DFT (PBEsol) predicts that rock-salt LaP [Fm-3m] (at 8 GPa) has a lattice constant a of 5.808 Å, a density of 5.760 g/cm³, a mean distance to the nearest neighbour of 2.904 Å, a shortest distance from La to its first shell of neighbours of 2.904 Å, a longest distance from La to its first shell of neighbours of 2.904 Å and a change in volume of -8.312 %. Experiment gives LaP (Fm-3m) at ambient pressure a = 6.025 Å (X-ray diffraction) and a density of 5.22 g/cm³.
DFT (PBEsol) gives α-diplatinum silicide (external pressure of 4 GPa) a lattice constant a of 3.913 Å, a lattice constant c of 5.892 Å, a density of 15.39 g/cm³, a mean distance to the nearest neighbour of 2.449 Å, a shortest distance from Si to its first shell of neighbours of 2.449 Å and a longest distance from Si to its first shell of neighbours of 2.449 Å. In the lab, Pt2Si (I4/mmm) at ambient pressure shows a density of 16.268 g/cm³ (X-ray). In the lab, Pt2Si (α, ZrH2 type, I4/mmm) at ambient pressure shows a = 3.933, c = 5.91 Å (at 34 at.% Si).
DFT (PBEsol) gives D022-TiGa3 a lattice constant a of 3.745 Å, a lattice constant c of 8.677 Å, a density of 7.014 g/cm³, a mean distance to the nearest neighbour of 2.648 Å, a shortest distance from Ga to its first shell of neighbours of 2.648 Å and a longest distance from Ga to its first shell of neighbours of 2.866 Å. In the lab, it shows a = 3.789, c = 8.734 Å (D022).
DFT (PBEsol) predicts that Zn2STe [P-4m2] (biaxially strained by +3.6% in the (001) plane) has a lattice constant a of 4.197 Å, a lattice constant c of 5.436 Å, a density of 5.036 g/cm³, a mean distance to the nearest neighbour of 2.455 Å, a shortest distance from Te to its first shell of neighbours of 2.604 Å and a longest distance from Te to its first shell of neighbours of 2.604 Å.
DFT (PBEsol) predicts that GaAlAs2 [P3m1] (at 4 GPa) has a lattice constant a of 3.944 Å, a lattice constant c of 6.495 Å, a density of 4.680 g/cm³, a mean distance to the nearest neighbour of 2.419 Å, a shortest distance from Ga to its first shell of neighbours of 2.424 Å and a longest distance from Ga to its first shell of neighbours of 2.430 Å.
DFT (PBEsol) predicts that CaF2 [Fm-3m] (at 4 GPa) has a lattice constant a of 5.350 Å, a density of 3.387 g/cm³, a mean distance to the nearest neighbour of 2.317 Å, a shortest distance from Ca to its first shell of neighbours of 2.317 Å, a longest distance from Ca to its first shell of neighbours of 2.317 Å and a change in volume of -4.114 %. As measured, CaF2 (cubic, Fm-3m) at ambient pressure has a density of 3.18 g/cm³ (293 K). As measured, CaF2 (fluorite, Fm-3m) at ambient pressure has a = 5.46 Å (298 K).
DFT (PBEsol) predicts that Zr2Fe [I4/mcm] has a lattice constant a of 6.175 Å, a lattice constant c of 5.651 Å, a density of 7.345 g/cm³ and a mean distance to the nearest neighbour of 2.673 Å. In experiments on it, a = 6.385, c = 5.596 Å (diffraction).
DFT (PBEsol) gives α-titanium [P63/mmc] (biaxially strained by -3.6% in the (0001) plane) a lattice constant a of 2.798 Å, a lattice constant c of 4.736 Å, a density of 4.953 g/cm³, a mean distance to the nearest neighbour of 2.798 Å, a shortest distance from Ti to its first shell of neighbours of 2.798 Å and a longest distance from Ti to its first shell of neighbours of 2.866 Å. Experimentally, unstrained Ti (P63/mmc) has a density of 4.5 g/cm³ (298 K). Experimentally, unstrained Ti (α, hcp, P63/mmc) has a = 2.95, c = 4.72 Å (phase stable below 880 C).
DFT (PBEsol) predicts that rock-salt cadmium oxide has a lattice constant a of 4.707 Å, a density of 8.179 g/cm³, a mean distance to the nearest neighbour of 2.353 Å and a mean distance from Cd to its 6 nearest neighbours of 2.353 Å. In experiments on it, a = 4.695 Å (cubic) and the density is 8.21 g/cm³ (halite type).
DFT (PBEsol) gives wurtzite zinc sulfide (biaxially strained by -2% in the (11-20) plane) a lattice constant a of 3.741 Å, a lattice constant c of 6.078 Å, a density of 4.309 g/cm³, a mean distance to the nearest neighbour of 2.297 Å, a shortest distance from Zn to its first shell of neighbours of 2.297 Å and a longest distance from Zn to its first shell of neighbours of 2.308 Å. When unstrained ZnS (wurtzite 2H, P63mc) is measured, the density is 4.09 g/cm³ (X-ray density). When unstrained ZnS (wurtzite, P63mc) is measured, a = 3.811, c = 6.234 Å (artificial material, X-ray diffraction).
DFT (PBEsol) predicts that B19 WIr (biaxially strained by +1.5% in the (001) plane) has a lattice constant a of 4.508 Å, a lattice constant b of 2.798 Å, a lattice constant c of 4.764 Å, a density of 20.79 g/cm³, a mean distance to the nearest neighbour of 2.745 Å and a shortest distance from W to its first shell of neighbours of 2.745 Å. In the lab, WIr (Pmma) shows a = 4.452, b = 2.76, c = 4.811 Å (diffraction, on the paper's own axes).
DFT (r2SCAN) gives SrZn2Sb2 [P-3m1] (biaxially strained by +4.5% in the (0001) plane) a lattice constant a of 4.710 Å, a lattice constant c of 7.494 Å, a density of 5.327 g/cm³, a mean distance to the nearest neighbour of 2.885 Å, a shortest distance from Sr to its first shell of neighbours of 3.398 Å and a longest distance from Sr to its first shell of neighbours of 3.398 Å. In the lab, unstrained SrZn2Sb2 (P-3m1) shows a = 4.503, c = 7.721 Å (polycrystal).